DFT results

Within PBE0@PBE, ordered Hg0.25Zn0.75S (space group P3m1, No. 156) (+2% biaxial strain in (10-10), no Poisson relaxation) is found to have a computed smallest direct gap of 2.463 eV. tetragonal PbTiO3 (space group P4mm) (-3.6% biaxial strain in the (001) plane) was studied in TPSS, where its computed smallest direct gap equals 2.750 eV. Within WC, MgS (space group P63mc) (+1.2% biaxial strain in the (0001) plane) is found to have a computed smallest direct gap of 3.275 eV. Within HSE06@PBE, Sn2ZnCdO6 (space group R3, No. 146) ((10-10) in-plane biaxial strain of -2.25%) is found to have a computed smallest direct gap of 3.042 eV. Within PBE0@PBE, ordered W0.5Mo0.5O3 (space group Pm, No. 6) is found to have a computed smallest direct gap of 4.653 eV. GeSi5 (space group Pmma, No. 51) (uniaxial strain ε = -2.4% along [010]) was studied in r2SCAN, where its computed smallest direct gap equals 0.598 eV. Within HSE06@PBE, CaK2H2Cl2 (space group P4/mmm, No. 123) is found to have a computed smallest direct gap of 4.826 eV. Within HSE06@PBE, wurtzite indium phosphide is found to have a computed smallest direct gap of 1.395 eV. As measured, InP (P63mc) has a band gap of 1.42 eV (nanostructure, 300 K, photoluminescence).